Calculated properties

| Crystal | Symmetry | Case | Functional | Theoretical band gap [eV] | measured |
|---|---|---|---|---|---|
| Mg1 N4 Si2 Zn1 | P3m1, trigonal | 1:1 superlattice | vdW-DF | 1.00 | - |
| C1 N1 Zr3 | R32, rhombohedral | - | DFT (LDA) | 0.00 | - |
| cubic STO | - | - | hybrid DFT (HSE06) | 3.33 | band gap = 3.25 eV (perovskite, ellipsometry) |
| WS2 (tungsten disulfide) | - | sheet | DFT (LDA) | 2.00 | - |
| CsRbSe | P4/nmm | 1 + 1 superlattice | hybrid DFT (HSE06) | 2.80 | - |
| CdHgSe2 | P3m1 | - | DFT-PBE | 0.00 | - |
| GaTe (gallium telluride) | - | sheet, bilayer, one layer rotated by 180°, Te directly above Ga | PBE0@PBE | 1.97 | - |
| InTe (indium monotelluride) | - | sheet, bilayer, 180° twist, Te on top of Te | hybrid DFT (HSE06) | 1.89 | - |